Computed values

PBEsol run on In2BAs3 (P3m1), point defect Va_As^{0} (site 1 of 6), 48-atom cell, μi = μi(pure element) finished: formation energy E_f = 1.49 eV
r2SCAN run on Cu4Ti3Si2 (P-62m) finished: enthalpy of formation = -0.45 eV per atom
r2SCAN run on AlGaCo2 (110) surface (Fm-3m), 4.0 Å thick film finished: calculated energy gap = 0.00 eV
HSE06 run on ScGdGe (100) surface (I4/mmm), 6.3 Å thick film finished: magnetic moment = 2.83 μB/atom
HSE06 run on Cs3H2F (001) surface (Immm), 13.0 Å thick film finished: film thickness t from the outermost nuclear positions = 10.84 Å, smallest interatomic separation = 2.922 Å
r2SCAN run on AuMg2 (Pnma), point defect Au_Mg^{0} (site 1 of 2), 24-atom supercell, Au-rich conditions finished: formation energy E_f = -0.92 eV
r2SCAN+D3(BJ) run on Cu2Y2O5 (C2/m) finished: cell volume per atom = 12.0 A^3/atom [observed: Cu2Y2O5 (Pna21): volume 13.07 Å³/atom (diffraction)]
r2SCAN run on PbSnSe2 (R-3m), Cl substituting for Se (next to 6 Pb), 1 in 16 finished: energy of substitution = -0.17 eV
r2SCAN+SOC run on Zn3AgAu4Sr2 (P-4m2), point defect Va_Au^{0} (site 3 of 3), calculated in a cell of 30 atoms finished: electronic DOS in a window of about ±0.4 eV centered on the Fermi energy = 0.378 states/eV per atom
r2SCAN+rVV10 run on AlCrLa3S7 (P63) finished: maximum local spin moment = 3.541 μB
PBEsol run on AlFe2Hf (Immm) finished: cell parameter a = 4.208 Å, unit cell dimension b = 4.209 Å, length of lattice vector c = 5.951 Å, volumetric mass density = 9.991 g/cm3, mean nearest-neighbour (NN) spacing = 2.577 Å, average distance between Hf and its 8 nearest neighbours = 2.577 Å
N12 run on KIBr2 (11-20) surface (R-3m), 7.9 Å thick film (remark: doubtful: it includes the strain energy of another functional's geometry) finished: surface energy per unit area = 0.05 J/m^2
r2SCAN run on Cs4Cl3Br (I4/mmm), point defect Va_Cl^{0} (site 1 of 2), calculated in a cell of 32 atoms finished: total spin magnetic moment of the cell = 1 μB, maximum local spin moment = 0.015 μB
HSE06 run on Au3Ge2 (100) surface (P-1), 9.8 Å thick film finished: electronic DOS in a window of about ±0.2 eV centered on the Fermi energy = 0.317 states/eV per atom
PBEsol run on YMnC2 (P63/mmc) finished: cell parameter a = 3.357 Å, length of lattice vector c = 9.394 Å, volumetric mass density = 6.080 g/cm3, mean nearest-neighbour (NN) spacing = 1.876 Å, smallest interatomic separation = 1.453 Å
HSE06 run on Sc6IrAg5 (C2/m), neutral Ag vacancy (site 1 of 3), 36-atom cell finished: electronic DOS in a window of about ±0.4 eV centered on the Fermi energy = 0.572 states/eV per atom
PBEsol run on scandium phosphate (Cmcm) finished: shear modulus (VRH average) = 61.24 GPa, VRH-averaged elastic modulus E = 151.9 GPa, Voigt-Reuss-Hill Poisson ratio ν_VRH = 0.240, polycrystalline longitudinal sound velocity = 7.376 km s⁻¹, speed of sound (shear waves, polycrystal) = 4.315 km s⁻¹, θD from the mean sound velocity = 626.2 K
PBEsol run on AuCsClF2 (010) surface (C2/m), 9.8 Å thick film finished: CBM depth below vacuum = 5.07 eV
r2SCAN run on HfCo2Si2 (I4/mmm), point defect Ga_Si, substitution level 1/10 finished: cell parameter a = 3.713 Å, length of lattice vector c = 9.570 Å, average bond length at the dopant site (5 nearest neighbors) = 2.312 Å, change in average atomic volume = 0.973 %
PBEsol run on Au4MnHf (P4/mmm) (remark: without LO-TO splitting) finished: top zone-centre optical mode = 185 cm^-1
PBEsol run on Co3Ni3Si4 (Pmm2), neutral Si vacancy (site 2 of 4), 30-atom cell, from the pure elements finished: formation energy E_f = 2.87 eV
HSE06 run on Si3Ge2Sn (100) surface (I-4m2), 4.0 Å layer with hydrogen surface passivation finished: calculated smallest direct gap = 2.011 eV, surface formation energy with respect to the bulk and H2 molecules = 0.191 J/m^2
PBEsol+DMFT run on Fe7Co5Ni2 (P4/mmm) finished: maximum dynamically screened moment of a d shell in the paramagnetic state = 2.547 μB, largest instantaneous d-shell magnetic moment = 2.751 μB
PET-OMat-S (machine-learned potential) run on NiPt3Fe2 (110) surface (P4/mmm), 5.7 Å thick film finished: surface energy per unit area = 2.16 J/m^2